First-principles data

DFT (r2SCAN) gives a Na$_{Ca}$ center in CaScNi$_{2}$Al$_{4}$ (Amm2, no. 38) (substituted fraction x = 1/4) a substitution energy of 1.24 eV.
DFT (r2SCAN) predicts that AuIn$_{2}$ (I4/mcm, no. 140) has a K$_{0}$ of 73 GPa.
HSE12 predicts that Cd$_{2}$ZnSe$_{3}$ (Imm2, no. 44) has a calculated bandgap of 1.95 eV. Measurements on Cd2ZnSe3 (alloy, P63mc) find a band gap of 1.99 eV (295 K, photoluminescence).
PET-OMAD-S (machine-learned potential) predicts that an Au$_{Hg}$ center in RbHgSbSe$_{3}$ (P2$_{1}$/c, no. 14) (substituted fraction x = 1/4) has a substitution energy of 0.76 eV.
hybrid DFT (HSE06) predicts that the (110) surface of CuZnAs (F-43m) (4.1 Å film) (remark: doubtful: this k-mesh is coarse for a metal) has an electron affinity of 3.26 eV.
DFT (r2SCAN) predicts that Au$_{3}$Cu$_{2}$ (Immm, no. 71) has an atomic volume of 15.2 Å³/atom.
DFT (r2SCAN) predicts that Ca$_{4}$O$_{3}$F$_{2}$(001) (C2/m, no. 12) (d$_{slab}$ = 14.3 Å) has a calculated bandgap of 4.49 eV.
PBEsol+DMFT gives S substituting for F (6-fold site) in Cs2RbTiF6 (I4/m) (1 in 18) a maximum long-time d-shell magnetic moment in the paramagnetic phase of 0.973 μB and a largest instantaneous d-shell magnetic moment of 1.221 μB.
BEEF-vdW gives CoCu$_{6}$(0001) (R$\bar{3}$m, no. 166) (d$_{slab}$ = 14.4 Å) a magnetization M of 0.22 μB/atom.
SevenNet-0+D3(BJ) (machine-learned potential) gives MgOsO$_{4}$ (Cmmm, no. 65) an E$_{f}$ of -1.59 eV per atom.
HISS gives V$_{3}$W$_{5}$(110) (P4/mmm, no. 123) (d$_{slab}$ = 8.7 Å) (remark: doubtful) a near-Fermi-level density of states (DOS, window half-width ≈ 0.2 eV) of 0.530 states/eV per atom.
DFT (r2SCAN) gives a neutral Zn$_{Cu}$ center (5-fold site) in La$_{3}$Cu$_{4}$Zn$_{7}$ (C2/m, no. 12) (supercell size: 28 atoms) a near-Fermi-level density of states (DOS, window half-width ≈ 0.4 eV) of 0.507 states/eV per atom.
SevenNet-0 (machine-learned potential) gives a neutral V$_{O}$ center (3-fold site) in ordered Zr$_{0.75}$Ti$_{0.25}$O$_{2}$ (I$\bar{4}$2m, no. 121) (24-atom cell, chemical potentials of the pure elements) a ΔE$_{f}$ of 5.77 eV.
DFT (r2SCAN) gives TaW$_{3}$Si$_{8}$ (C2/m, no. 12) an E$_{f}$ of -0.32 eV per atom.
hybrid DFT (HSE06) predicts that substitutional F on the O site (FO) in cubic Ba2IrO6Zn (Fm-3m) (substituted fraction x = 1/18) (remark: not the ground state; doubtful: the run may have ended in a false, metastable or unconverged electronic or spin state) has a calculated widest band gap in the vicinity of the Fermi level of 1.097 eV and a calculated HOMO-LUMO energy gap ΔE$_{HL}$ of 0.000 eV.
DFT (r2SCAN) gives a neutral Vac$_{O}$ center (4-fold site) in Mg$_{2}$V$_{2}$O$_{7}$ (C2/m, no. 12) (supercell size: 33 atoms) (remark: doubtful) a calculated widest band gap in the vicinity of the Fermi level of 2.274 eV.
PBEsol+SOC predicts that MnBSi(010) (P2$_{1}$/m, no. 11) (d$_{slab}$ = 4.3 Å) has a vacuum work function of 4.75 eV.
hybrid DFT (HSE06) predicts that a neutral V$_{Cu}$ center in CuZnBi (F$\bar{4}$3m, no. 216) (24-atom cell, chemical potentials of the pure elements) (remark: doubtful: it includes the strain energy of another functional's geometry) has a ΔE$_{f}$ of 0.00 eV.
PET-MAD-S 1.6 (machine-learned potential) predicts that α-UB$_{2}$C(001) (d$_{slab}$ = 4.1 Å) has a surface energy of 2.97 J m⁻².
DFT-PBEsol predicts that Al$_{11}$InSb$_{12}$ (Cm, no. 8) has an E$_{f}$ of 0.03 eV per atom.
DFT-PBEsol gives a Pt$_{Cu}$ center in Nb$_{4}$CuSi (P4/mcc, no. 124) (substituted fraction x = 1/4) a near-Fermi-level density of states (DOS, window half-width ≈ 0.4 eV) of 0.862 states/eV per atom.
DFT (r2SCAN) gives PbSnPo2 (R-3m) a cell length a of 4.658 angstrom, a unit-cell parameter c of 22.86 angstrom, a mass per unit volume of 8.629 g cm⁻³, a mean nearest-neighbour distance of 3.280 angstrom and a shortest interatomic contact of 3.263 angstrom.
DFT (LDA) gives an Al$_{Sn}$ center (site 3 of 5) in ordered Sn$_{0.875}$Ge$_{0.125}$O (P4mm, no. 99) (substituted fraction x = 1/14) (remark: doubtful: it includes the strain energy of another functional's geometry) a substitution energy of -1.45 eV.
DFT (r2SCAN) predicts that a neutral Mg vacancy (site 1 of 3) in Mg5Ag4Cu (P4/mmm) (40-atom cell) has an average nearest-neighbor outward relaxation at the defect site of -0.173 angstrom and a largest displacement magnitude among host-lattice atoms of 0.173 angstrom.
DFT (r2SCAN) predicts that a neutral V$_{Sc}$ center in ordered Sc$_{0.4}$Al$_{0.6}$N (Imm2, no. 44) (supercell size: 50 atoms) has an average nearest-neighbor outward relaxation at the defect site of 0.225 angstrom and a largest displacement magnitude among host-lattice atoms of 0.346 angstrom.
hybrid DFT (HSE06) predicts that SrZnC$_{2}$N$_{4}$ (P2$_{1}$/m, no. 11) has a calculated widest band gap in the vicinity of the Fermi level of 4.370 eV and a calculated HOMO-LUMO energy gap ΔE$_{HL}$ of 4.370 eV.
DFT-PBEsol predicts that Co$_{2}$PtTe$_{6}$(11$\bar{2}$0) (P$\bar{3}$1m, no. 162) (d$_{slab}$ = 6.7 Å) has a surface energy of 0.76 J m⁻².
MACE-MPA-0+D3(BJ) (machine-learned potential) gives a Br$_{O}$ center (site 4 of 4) in squaric acid (C$_{2}$HO$_{2}$) (substituted fraction x = 1/16) (remark: doubtful: it relaxed to a cell whose proportions differ from the given one's by over 8%) a substitution energy of 3.11 eV.
hybrid DFT (HSE06) gives a Cd$_{Pb}$ center (14-fold site) in Li$_{8}$Pb$_{3}$ (C2/m, no. 12) (substituted fraction x = 1/9) a substitution energy of 0.57 eV.
LMBJ gives a Pt$_{Sn}$ center in cubic SnO$_{2}$ (Pa$\bar{3}$, no. 205) (substituted fraction x = 1/16) a calculated widest band gap in the vicinity of the Fermi level of 2.381 eV and a calculated HOMO-LUMO energy gap ΔE$_{HL}$ of 2.381 eV. As measured, undoped SnO2 (rutile, P42/mnm) has a band gap of 3.8 eV (powder, UV-vis-NIR diffuse reflectance).
DFT (LDA) gives the (100) surface of CdHgTe2 (Pnma) (11.6 Å film) an ionization potential of 5.21 eV.
DD-r2SCANH gives a neutral Ti$_{Zr}$ center (site 1 of 2) in MgZrTiO$_{5}$ (Cm, no. 8) (supercell size: 48 atoms) a calculated widest band gap in the vicinity of the Fermi level of 5.546 eV and a calculated HOMO-LUMO energy gap ΔE$_{HL}$ of 5.546 eV.